Ta3Pd3Te14 (P21/m): calculated and measured properties

### Band gap
| source | value | notes |
|---|---|---|
| HSE06 hybrid DFT | 0.00 eV | calculated |
| r2SCAN+rVV10 | 0.00 eV | calculated |
| measured | 0 eV | monoclinic layered, PdTe2 chains, metallic, no gap |